[HLE17] La₃Rh₇Au₂ in No. 12, neutral Au vacancy defect (Vac_Au), supercell of 36 atoms: average DOS within approximately ±0.4 eV of the Fermi level = 0.983 states/eV per atom
[r2SCAN+rVV10] Hf₅S₃Se₅Te₂ in No. 156, neutral S on the Se site (S_Se) (site 5 of 5), supercell of 45 atoms: average DOS within approximately ±0.4 eV of the Fermi level = 0.203 states/eV per atom
[BEEF-vdW] La2PtGe3 in Pmm2, Ca substituting for La (next to 8 Ge and 4 Pt), 1 in 8: average DOS within approximately ±0.4 eV of the Fermi level = 0.466 states/eV per atom
[r2SCAN+rVV10] Ba3Fe2SnO9 in P4/mmm, Al substituting for Fe, 1 in 4: average DOS within approximately ±0.4 eV of the Fermi level = 0.115 states/eV per atom, spin polarization near the Fermi level = 8.60 %, net spin magnetic moment per cell = 11 μB, largest local spin magnetic moment μ_spin = 3.590 μB
[r2SCAN+SOC] Zr2Ta2AlC3 in P3m1: average DOS within approximately ±0.4 eV of the Fermi level = 0.313 states/eV per atom
[PBEsol] MgLa2Zn in Fm-3m, neutral Mg vacancy, 32-atom cell: average DOS within approximately ±0.4 eV of the Fermi level = 1.014 states/eV per atom
[HSE06] La2PtSe in R-3m, Cl substituting for Se, 1 in 7: average DOS within approximately ±0.4 eV of the Fermi level = 0.565 states/eV per atom
[r2SCAN] HfZr₂Pd in No. 123, neutral Pd on the Zr site (Pd_Zr), supercell of 32 atoms: average DOS within approximately ±0.4 eV of the Fermi level = 0.872 states/eV per atom
[N12] B20 MnGe: average DOS within approximately ±0.4 eV of the Fermi level = 0.875 states/eV per atom, spin polarization near the Fermi level = -9.49 %, largest local spin magnetic moment μ_spin = 1.589 μB; vs measured: ordered moment 1.83 μB (B20 cubic, for Mn, 10 K, neutron powder diffraction)
[PBEsol] Ru₂Rh₃CoAl₆ in No. 139, neutral Rh vacancy defect (Vac_Rh) (8-fold site), supercell of 24 atoms: average DOS within approximately ±0.4 eV of the Fermi level = 0.346 states/eV per atom
[HSE06] Sr₂Pd₆BSi in No. 12, neutral interstitial O atom (Oᵢ), supercell of 30 atoms: average DOS within approximately ±0.4 eV of the Fermi level = 0.293 states/eV per atom
[HSE06] TiMoSeTe₃ in No. 156: average DOS within approximately ±0.4 eV of the Fermi level = 0.130 states/eV per atom